{"formula": "AlGaSb₂", "sg": "P3m1", "case": "neutral antimony antisite on the gallium site (site 3 of 3), calculated in a cell of 36 atoms", "xc": "RPBE", "remark": "doubtful", "net spin magnetic moment per cell [μB]": 0.009}
{"formula": "(100)-oriented In₄Au surface", "sg": "C2/m", "case": "12.1-Å-thick slab", "xc": "rSCAN", "work function [eV]": 4.2}
{"formula": "Th2Cu", "sg": "I4/mcm", "case": "(101) surface, 11.1 Å film", "xc": "PBEsol", "E_surf [J m⁻²]": 1.4}
{"formula": "Bi₂KCsO₆", "sg": "Fm3̄m", "xc": "PW91", "density of states within about 0.4 eV of the Fermi energy [states/eV per atom]": 0.368}
{"formula": "Ag₃Mg", "sg": "I4/mmm", "xc": "PET-OMAD-S (machine-learned potential)", "E_f [eV per atom]": -0.2}
{"formula": "Sn2Si3CGe4", "sg": "Cm", "xc": "r²SCAN+D3(BJ)", "remark": "doubtful: it includes the strain energy of another functional's geometry", "E_f [eV per atom]": 0.3}
{"formula": "(0001)-oriented β-Ge₃N₄ surface", "case": "7.7-Å-thick slab", "xc": "PBE", "remark": "doubtful: it includes the strain energy of another functional's geometry", "E_surf [J m⁻²]": 2.0}
{"formula": "PbSn₃Se₄", "sg": "Pm3̄m", "xc": "r2SCAN", "formation energy referenced to the Fm3̄m phases of PbSe and SnSe [meV/atom]": 6.203}
{"formula": "(100)-oriented CdSrGeTe₄ surface", "sg": "P4̄2m", "case": "21.0-Å-thick slab", "xc": "PBE", "EA [eV]": 5.1}
{"formula": "Nb5Se4", "sg": "I4/m", "case": "neutral Nb interstitial, 27-atom cell, Se-rich", "xc": "MACE-MPA-0 (machine-learned potential)", "defect formation enthalpy ΔHf [eV]": 3.9}
{"formula": "Na₂BrCl", "sg": "P4/mmm", "xc": "TPSS", "mean atomic volume [Å3/atom]": 25}
{"formula": "(100)-oriented ε-SnAg₃ surface", "case": "4.8-Å-thick slab", "xc": "PBEsol", "work function [eV]": 4.4}
{"formula": "trigonal Te", "sg": "P3221", "case": "under +1% of biaxial strain in the (0001) plane", "xc": "r²SCAN+D3(BJ)", "calculated occupied-unoccupied gap [eV]": 0.072}
{"formula": "FeB-type HfSi", "sg": "Pnma", "xc": "PBE", "a-axis length [Å]": 6.910, "lattice constant b [Å]": 3.799, "lattice parameter c [Å]": 5.253, "density [g/cm^3]": 9.951, "⟨dNN⟩ [Å]": 2.595, "shortest interatomic distance [Å]": 2.477, "measured": "a = 6.889, b = 3.772, c = 5.223 Å (diffraction, on the paper's own axes), density 10.27 g/cm³ (FeB type)"}
{"formula": "(101̄0)-oriented RbCs₅Cl₆ surface", "sg": "P3̄m1", "case": "12.6-Å-thick slab", "xc": "r2SCAN", "EA [eV]": 1.6}
{"formula": "SnGeSb₂Te₅", "sg": "Cm", "xc": "PBE", "a-axis length [Å]": 13.79, "lattice constant b [Å]": 6.214, "lattice parameter c [Å]": 9.739, "density [g/cm^3]": 5.937, "⟨dNN⟩ [Å]": 2.909, "angle between the a and c axes of the conventional cell [deg]": 134.0, "measured": "SnGeSb2Te5 (trigonal, P-3m1): density 6.46 g/cm³ (X-ray density)"}